Computed values

Formula & Symmetry & System & Functional & Result & observed \\
\hline
LuVPO & Pmma & biaxial ε∥ = +2%, (100) plane & DFT-HSE06 & V/N 18 Å3/atom & - \\
Sr-Pd-Cu compound SrPd3Cu2 & P6/mmm & - & PET-OMat-S (machine-learned potential) & lowest optical-branch frequency at the BZ center (negative for an imaginary mode) 59.68 cm-1 & - \\
pyrite-type PbO2 & Pa-3 & +1.5% uniaxial strain along [001] & TM & V/N 13 Å3/atom & unstrained PbO2 (P42/mnm): volume 13.88 Å³/atom (diffraction) \\
Lu2Fe2O3Se2 & I4/mmm & - & PBEsol+DMFT & largest local d moment surviving at long times in the paramagnet 3.710 μ_B; maximum equal-time d-shell moment 3.753 μ_B & - \\